At the r2SCAN level, Co2Ni6Pt (C2/m) shows a volume of 11 Å³ per atom.

At the PBEsol level, YAgSTe (C2/m) shows a volume of 25 Å³ per atom.

At the PBEsol level, F6Fe2Sn (C2/m) shows a volume of 14 Å³ per atom.

At the r2SCAN level, H4PdRb2 (P42/mnm) shows a volume of 21 Å³ per atom. In experiments on it, the volume is 20.60 Å³/atom (diffraction).

At the HSE06 level, Ba3Ni2O6Zn (C2) shows a volume of 17 Å³ per atom.

According to r2SCAN, C4VW3 (Fmm2) has a volume of 10 Å³ per atom.

At the r²SCAN+D3(BJ) level, BaInMgSr (F-43m) shows a volume of 36 Å³ per atom.

At the r2SCAN level, face-centered cubic Zr shows a volume of 23 Å³ per atom. Measurements on Zr (Im-3m) find a volume of 23.72 Å³/atom (diffraction).